First-principles data

compound, symmetry, case, method, remark, result, observed
Sc2SnTe, P-6m2, -, DFT (r2SCAN), -, ρ(300 K) 32.2 μΩ-cm, -
ThIrSb, F-43m, -, DFT (r2SCAN), -, static relative permittivity 28.1, -
cotunnite-type CaF2, -, -, "HSE06, of the electrons alone, at long wavelengths", -, refractive index anisotropy (Δn) 0.000; index of refraction 1.492, "CaF2 (Fm-3m): size of the birefringence 0.0025 (evaporated film, from columnar microstructure, optic axis normal to film); CaF2 (fluorite, Fm-3m): refractive index 1.4339 (at 589 nm)"
CsGe2F7, P2, -, r²SCAN+rVV10, -, theoretical energy gap 4.75 eV, -
Th2(CN2)N2, Immm, -, DFT (r2SCAN), without LO-TO splitting, ω_max(Γ) 2070 cm⁻¹, -
KNaRhH5, Ama2, -, DFT (r2SCAN), -, maximum zone-center phonon frequency without the nonanalytic correction 2037 cm⁻¹; strongest IR peak wavenumber 1494 cm⁻¹; relative contribution of the strongest band to the total infrared intensity 45 %; integrated molar absorption coefficient of the strongest IR line 3754 km/mol per formula unit; ΣI_IR/V (all modes) 75.47 km/mol per Å³, -
LaAgAl2, R-3m, -, DFT-PBEsol, -, Allen–Dynes logarithmic average frequency 12.1 meV; intrinsic London penetration depth 68 nm; ξ0 (clean limit) 218 nm; relative spread of the superconducting gap Δk across the Fermi surface 41 %; product λ⟨ω²⟩ of EPC constant and mean square phonon frequency 160 meV², -
Ca5Ga5Si3H2, R3m, -, DFT (r2SCAN), -, ΔHf -0.55 eV per atom, -
1T-CoTe2, -, -, "phonons alone in r²SCAN, at 300 K", -, electronic mean free path ℓ at T = 300 K calculated with r²SCAN 6.7 nm, -
Ba2NbO2F5, Cc, -, GW (G0W0@r²SCAN), -, theoretical energy gap 6.44 eV, -
NaCdP, P63/mmc, -, DFT (r2SCAN), -, ΔHf -0.40 eV per atom, -
rhombohedral Bi2Se3, R-3m, -, r²SCAN+rVV10, -, net magnetization 0.00 μB per atom, -
MgNb2H4, R-3m, -, DFT (r2SCAN), -, net magnetization 0.00 μB per atom, -
Zr5CuBi3, P6_3/mcm, -, "PBEsol, Reuss's bound at 300 K", -, bulk modulus in the Reuss approximation at 300 K calculated with the PBEsol functional 110.5 GPa, -
Pb3Pt7Se12, Cm, -, hybrid DFT (HSE06), -, ΔHf -0.51 eV per atom, -
Ba2SrO2, Cmcm, -, DFT (r2SCAN), -, mass density 2.99 g/cm^3; cohesive energy (E_coh) 4.51 eV per atom; DOS at the Fermi level 0.492 per eV per atom, -
BaP2O5F2, C2, -, DFT (r2SCAN), -, static relative permittivity 7.6, -
Li8SrSi, R-3m, element: Sr, "PET-MAD, harmonic, on a structure that the potential relaxed and DFT didn't", -, "1D u_rms (Sr, 298 K, ML potential) 0.162 Å", -
AcPd5P3, Cmcm, -, DFT (r2SCAN), -, net magnetization 0.00 μB per atom, -
TlTcO4, Pnma, -, r²SCAN+rVV10, -, ΔHf -1.46 eV per atom, -
SrIn4, I4/mmm, -, DFT (r2SCAN), -, solar absorptivity of a planar surface 36 %; −ε′/ε″ (350 nm) 1.09; reflectance at 350 nm 69 %; visible light transmission (VLT) at 10 nm film thickness 14 %; polarised reflectance contrast ΔR at 350 nm 0 points, -
AgHgGaSe3, C222_1, -, r²SCAN+rVV10, -, ΔHf -0.42 eV per atom, -
Li2ZnAl, F-43m, -, "r²SCAN, for the best-conducting or the mean polarisation", -, ħω_p of the lowest plasmon (most conductive polarisation or polarisation average) 2.07 eV, -
LiHg3, Pm-3m, -, isotropic Eliashberg theory in PBEsol, -, superconducting transition temperature from isotropic Eliashberg theory 2.6 K, "LiHg3 (DO_19, P63/mmc): superconducting temperature 1.7 K"
Pb2(CO3)Br2, P4/mbm, -, r²SCAN+rVV10, -, atomic volume 19.6 Å³ per atom, volume 19.67 Å³/atom (diffraction)
LiNiF2, C2/m, -, r²SCAN+U, -, atomic volume 10.4 Å³ per atom, -
NaCuH2, I-42d, -, DFT (r2SCAN), -, net magnetization 0.00 μB per atom, -
Li2MgTl, F-43m, -, DFT (r2SCAN), -, atomic volume 19.6 Å³ per atom, Li2MgTl (Fm-3m): volume 19.68 Å³/atom (diffraction)
Li2SmCuAs2, P3m1, -, DFT (r2SCAN), 4f levels left out, theoretical energy gap 0.09 eV, -
NaAlWO5, Cc, -, DFT-PBEsol, -, ΔHf -2.45 eV per atom, -
MoSe2, P31m, -, r²SCAN+rVV10, -, frequency of the lowest-lying optical mode 72 cm⁻¹; maximum phonon frequency ω_max at Γ (with NAC) 350 cm⁻¹, -
Ba2Au3Ge5, Ibam, -, "a learned potential, quasi-harmonic to first order, on a structure that the potential relaxed and DFT didn't", -, "orientationally averaged coefficient of linear thermal expansion α at 300 K from a machine-learned interatomic potential 16.6 ×10⁻⁶ K⁻¹; Grüneisen γ (300 K, ML potential) 2.09; MLIP-predicted isochoric thermal pressure coefficient at 300 K 3.81 MPa/K; a-axis CTE at 300 K (MLIP) 12.8 ×10⁻⁶ K⁻¹; b-axis CTE at 300 K (ML potential) 19.4 ×10⁻⁶ K⁻¹; MLIP-predicted c-axis CTE at 300 K 17.5 ×10⁻⁶ K⁻¹", -